First-principles data

formula	symmetry	theory	volume [Å^3/atom]	measured
SrEu(CO3)2	Pm	DFT (r2SCAN)	13.2	-
anti-CdI2-type Ta2C	-	r2SCAN+rVV10	13.7	volume = 13.77 Å³/atom (293 K, diffraction)
NiMoO4	I4_1md, tetragonal	r2SCAN+U	10.8	-
NaCr2F6	P1, triclinic	r2SCAN+U	13.0	-
Rb2O2	P63/mmc	DFT (r2SCAN)	20.6	-
Cs2TeO3	P3m1, trigonal	r2SCANh	27.1	-
PdPtAg2Cd4	P4/mmm	r2SCAN+rVV10	17.5	-
PbPtF4	I4/mcm	DFT (r2SCAN)	15.9	-